Simulation summary

At the DD-r2SCANH with spin-orbit coupling level, chalcopyrite-type zinc germanium diphosphide shows a calculated band gap of 1.86 eV. When ZnGeP2 (I-42d) is measured, the band gap is 2.2 eV (chalcopyrite, 298 K).

At the r2SCAN+rVV10 level, β-CsBiS<sub>2</sub> in P2<sub>1</sub>/c shows a volume of 33.2 Å3/atom.

According to HSE06, K<sub>2</sub>NaAlAs<sub>2</sub> in Ibam has a calculated E<sub>g</sub> (direct) of 2.17 eV.

According to r2SCAN, the (13-4) surface of MgCd7Al8Sb8Te8 in P1 has a γ<sub>surf</sub> of 0.43 J/m^2.

At the r2SCAN level, Rb<sub>3</sub>PbF<sub>6</sub> in P2<sub>1</sub>/c (remark: the magnetic order is undecided) shows a maximum local moment m<sub>max</sub> of 0.17 μ_B, a magnetization of 0.00 T and an energy of the lowest non-ferromagnetic order relative to the ferromagnetic state of 0.0 meV per magnetic atom.

According to r2SCAN+rVV10, HgTaTe<sub>2</sub> in R-3m has a magnetic moment of 0.00 μ_B/atom.

At the r2SCAN+rVV10 level, BiCuPdS3 in P212121 shows a modulus of elasticity in shear of 23 GPa and a modulus of elasticity of 63 GPa.

At the the study of a defect (r2SCAN+rVV10, against HSE06's band edges) level, a magnesium interstitial (Mg<sub>i</sub>) in 1T-titanium disulphide shows a defect formation energy (DFE) with E<sub>F</sub> at the center of the band gap, under defect-favoring growth conditions of -0.29 eV and a formation energy of the interstitial with the Fermi level at midgap, referenced to the pure element of -3.06 eV.

At the r2SCAN level, YTa<sub>3</sub>C<sub>4</sub> in R-3m shows a K<sub>0</sub> of 274 GPa.

According to r2SCAN+U ΔSCF, scaled to measurement, orthorhombic barium dibromide has an estimated position of the lowest-energy 4f–5d absorption of trivalent cerium of 3.95 eV.

According to r2SCAN, Th<sub>2</sub>Cu<sub>2</sub>In in Cmmm has a volume of 23.1 Å3/atom.

According to r2SCAN, CdInGaO<sub>4</sub> in Cmcm has a K<sub>0</sub> of 155 GPa.

At the r2SCAN level, AgMg15Hf8O32 in Cm shows a heat of formation of -3.12 eV per atom.

According to r2SCAN+rVV10, BT4 (BaTi<sub>4</sub>O<sub>9</sub>) in Pmmn has a K<sub>0</sub> of 158 GPa.

According to r2SCAN+rVV10, a (010)-oriented surface of MgCd<sub>2</sub>Se<sub>3</sub> in Cc has a γ<sub>surf</sub> of 0.52 J/m^2.

According to LDA, hexagonal Ni<sub>2</sub>In (compare: mixture) has a V<sub>0</sub> (LDA) of 12.98 Å3/atom and an energy of formation ΔE<sub>f</sub> (DFT-LDA) of -0.063 eV per atom. As measured, Ni2In (P63/mmc) has a volume of 13.56 Å³/atom (diffraction).

At the r2SCAN+rVV10 level, Ag2GeTeS2 in Cc shows a D<sub>calc</sub> of 5.67 g cm⁻³ and an E<sub>coh</sub> per atom of 3.36 eV per atom.

According to HSE06, CaNiSi<sub>2</sub>O<sub>6</sub> clinopyroxene has a heat of formation of -2.75 eV per atom.

According to r2SCAN+rVV10, CsHg in P-1 has a volume of 45.6 Å3/atom.

At the r2SCAN+rVV10 level, KHf2Te6 in Amm2 shows a heat of formation of -0.87 eV per atom.

At the HSE06 level, ordered ZnSe<sub>0.5</sub>S<sub>0.5</sub> in P-4m2 shows a calculated E<sub>g</sub> (direct) of 2.82 eV and a calculated band gap with SOC of 2.71 eV.

At the r2SCAN level, CaBi<sub>2</sub>Se<sub>4</sub> in R-3m shows a VB1–VB2 splitting at the VBM of 1.08 eV.

At the r2SCAN+rVV10 level, a neutral N vacancy in Gd3MgN in Pm-3m (N-rich) shows a formation energy of 4.10 eV.

At the r2SCAN+D4 level, Sb2S in P21/m shows a modulus of elasticity in shear of 11 GPa and a modulus of elasticity of 27 GPa.